Calculated properties

crystal & symmetry & functional & calculated band gap [eV] & experiment \\
\hline
SnGe$_4$O$_9$ & C2 & HSE06 hybrid DFT & 4.67 & - \\
La3(SeO3)4F & P63mc & HSE06 hybrid DFT & 5.66 & - \\
Ag$_2$NiVSe$_4$ & P-42m & HSE06 hybrid DFT & 1.38 & - \\
Cu2AuAl & I-4m2 & r2SCAN meta-GGA & 0.00 & - \\
La$_2$Au$_3$Zn$_4$Ge & P-4m2 & r2SCAN meta-GGA & 0.00 & - \\
TiH$_2$I$_3$ & P6$_3$/mmc & HSE06 hybrid DFT & 2.17 & - \\
Sr$_2$LuSbO$_6$ & C2/m & HSE06 hybrid DFT & 5.50 & - \\
Ce2FeO2S2 & C2/m & r2SCAN meta-GGA & 0.60 & - \\
rubidium lanthanum tantalate & P4/mmm & GW (G0W0@r2SCAN) & 4.39 & optical gap 3.88 eV (roughly, at an unstated temperature, from a Tauc plot, on a powder) \\
Li3PaV2S6 & C2/m & HSE06 hybrid DFT & 2.44 & - \\
strontium iron arsenide & I4/mmm & HSE06 hybrid DFT & 0.26 & - \\
Ba$_3$V$_2$S$_7$ & P6$_3$ & HSE06 hybrid DFT & 1.71 & - \\
PS$_5$Cl & P1 & HSE06 hybrid DFT & 3.32 & - \\
cubic Laves phase YbCo$_2$ & - & HSE06 hybrid DFT & 0.00 & - \\
Na2Ca3Br6Cl2 & R-3m & HSE06 hybrid DFT & 5.90 & - \\
Na$_2$CeYSe$_4$ & P2/m & HSE06 hybrid DFT & 2.72 & - \\
Ag$_2$Ga$_{10}$Sn & Fmmm & r2SCAN meta-GGA & 0.00 & - \\
Cd2SnCl8 & I-42m & HSE06 hybrid DFT & 4.43 & - \\
Hf(Se$_2$O$_5$)(SeO$_4$) & Cc & HSE06 hybrid DFT & 5.43 & - \\
SrCaMnS$_3$ & Pnma & HSE06 hybrid DFT & 3.08 & - \\
Hf$_2$ZrCu$_4$Si$_4$ & Immm & HSE06 hybrid DFT & 0.00 & - \\
CuCrSbO$_6$ & P4$_2$nm & HSE06 hybrid DFT & 1.55 & - \\
Sr$_3$PdSn$_3$ & C2/m & r2SCAN meta-GGA & 0.00 & - \\
La$_4$PBr$_5$ & C2/m & HSE06 hybrid DFT & 0.00 & - \\